Calculated properties

Q: What does HSE give for ordered HgSe0.75Te0.25 [P3m1] (in the Cd4Se3Te lattice)?
A: The theoretical bandgap is 0.00 eV.

Task: estimate the GGA-PBEsol result for Cu4PdYb [F-43m] (remark: doubtful: two programs disagree under PBEsol).
Answer: DOS near EF (about ±0.2 eV) 1.208 states/eV per atom

Task: estimate the WC result for B2CoN2NiY2 [P-4m2].
Answer: DOS near EF (about ±0.2 eV) 0.354 states/eV per atom

Q: What does HSE give for InNiPd [P4/nmm] (remark: without LO-TO splitting)?
A: The highest Γ-point phonon frequency is 223 1/cm.

Task: estimate the GGA-PBEsol result for Al2SiS [I-42d].
Answer: V/N 21.5 Å3/atom

Q: What does r2SCAN+SOC give for Pd4Ru2Sc3Zr3 [I4/mmm] ((110) biaxial strain, ε = -1.6%)?
A: The DOS near EF (about ±0.4 eV) is 0.640 states/eV per atom, the E_strain is 7.416 meV per atom and the direction-averaged in-plane stress σip (positive for tension) is -4.123 GPa.

Task: estimate the r²SCAN result for BeCdZnS3 [Cm].
Answer: ρ_calc 4.055 g/cm³, mean distance to the closest neighbouring atom 2.224 Å, length of lattice vector a 12.59 Å, unit cell dimension b 3.747 Å, unit-cell edge length c 5.445 Å and conventional unit cell angle β 115.6 degrees

Q: What does GGA-PBEsol give for monoclinic ZrO2 [P21/c]?
A: The theoretical bandgap is 3.59 eV.
Experimentally, it has a band gap of 5.3 eV.

Task: estimate the r²SCAN result for PdV [P4/nmm].
Answer: length of lattice vector a 3.053 Å, unit-cell edge length c 6.070 Å, ρ_calc 9.240 g/cm³, mean distance to the closest neighbouring atom 2.566 Å and average distance between V and its 14 nearest neighbours 2.787 Å

Task: estimate the GGA-PBEsol result for SY2 [P4/nmm].
Answer: V/N 25.0 Å3/atom

Task: estimate the r2SCAN+SOC result for HfSi [P63/mmc].
Answer: V/N 23.7 Å3/atom
Measurements on HfSi (Pnma) find a volume of 16.97 Å³/atom (diffraction).

Q: What does MS-PBEl give for AgGaTeS [I212121] (remark: doubtful)?
A: The harmonic mean of the directional hole effective masses is 0.233 m_0.

Q: What does PET-OMAD-S (machine-learned potential) give for tetragonal GeP?
A: The second-order elastic constant C44 is 30.94 GPa, the Poisson's ratio from the Hill-averaged bulk and shear moduli is 0.233, the polycrystalline longitudinal sound velocity is 5.507 km s⁻¹, the polycrystalline transverse sound velocity is 3.250 km s⁻¹ and the Debye temperature derived from elastic moduli is 412.7 K.

Q: What does GGA-PBEsol give for CSi3Sn4 [P3m1] ((0001) biaxial strain, ε = +2.25%)?
A: The DOS near EF (about ±0.2 eV) is 0.145 states/eV per atom, the E_strain is 10.87 meV per atom and the direction-averaged in-plane stress σip (positive for tension) is 3.091 GPa.

Task: estimate the optB88-vdW result for AsCdSbSr2 [Cmc21] (remark: doubtful: it includes the strain energy of another functional's geometry).
Answer: formation enthalpy -0.97 eV per atom

Q: What does r²SCAN give for Li2O4PTl [I-42m]?
A: The formation enthalpy is -2.16 eV per atom.

Task: estimate the r²SCAN result for infinite-layer CaFeO2 [P4/mmm].
Answer: ρ_calc 4.484 g/cm³, mean distance to the closest neighbouring atom 2.076 Å, length of lattice vector a 3.869 Å, unit-cell edge length c 3.164 Å and mean Fe-site bond distance (CN = 4) 1.935 Å
Experiment gives CaFeO2 (P4/mmm) a = 3.891, c = 3.354 Å (diffraction).

Q: What does HSE give for Al2Sb2Sr [R-3m] (remark: doubtful: it includes the strain energy of another functional's geometry)?
A: The formation enthalpy is -0.56 eV per atom.

Q: What does HSE give for B4Ba2CoIr2Rh [C222]?
A: The V/N is 17.0 Å3/atom.

Task: estimate the GAM result for GaAl2In2BAs6 [Cm].
Answer: alloy formation enthalpy from the Cm parent compounds GaAl4BAs6 and GaIn4BAs6 2.799 meV per atom

Q: What does r²SCAN give for Ba2O6YZr [C2/m] ((001) biaxial strain, ε = -2.4%)?
A: The V/N is 15.5 Å3/atom.

Task: estimate the r²SCAN result for AsIn5N2P2 [R3m] ((0001) biaxial strain, ε = +0.8%) (remark: without LO-TO splitting).
Answer: highest Γ-point phonon frequency 524 1/cm

Task: estimate the HSE result for Hf2Sn [Cmmm] ((100) biaxial strain, ε = +1%).
Answer: lowest optical phonon frequency at Γ (imaginary shown as negative) 84.80 1/cm

Q: What does PET-OMAD-S (machine-learned potential) give for Mg2Pd3Sb [P-3m1]?
A: The second-order elastic constant C44 is 30.24 GPa, the Poisson's ratio from the Hill-averaged bulk and shear moduli is 0.358, the polycrystalline longitudinal sound velocity is 4.359 km s⁻¹, the polycrystalline transverse sound velocity is 2.047 km s⁻¹ and the Debye temperature derived from elastic moduli is 270.5 K.

Task: estimate the r2SCAN+D3(BJ)-ATM result for ordered La2Ti2Si0.5Ge0.5O9 [Cm].
Answer: formation enthalpy -3.42 eV per atom

Task: estimate the MACE-MPA-0+D3(BJ) (machine-learned potential) result for BaLa2O4 [Fd-3m].
Answer: bulk elastic modulus 90 GPa

Q: What does r²SCAN give for BaPdTe [F-43m]?
A: The ρ_calc is 6.770 g/cm³, the mean distance to the closest neighbouring atom is 3.093 Å, the length of lattice vector a is 7.142 Å and the mean Ba-site bond distance (CN = 4) is 3.093 Å.

Q: What does r²SCAN give for Sc2SbTe [R-3m]?
A: The formation enthalpy is -1.25 eV per atom.

Task: estimate the GGA-PBEsol result for CsF6I [R-3].
Answer: formation enthalpy -2.04 eV per atom

Task: estimate the GGA-PBEsol result for CaCd2Cs2Te4 [C2/m].
Answer: ε(0) 11.3

Q: What does optB88-vdW give for 3R-NbS2 [R3m] (strained +1.5% in shear between [11-20] and [1-100])?
A: The lowest optical phonon frequency at Γ (imaginary shown as negative) is 206.3 1/cm.

Q: What does LDA give for AsRhTi [P-62m]?
A: The theoretical bandgap is 0.00 eV.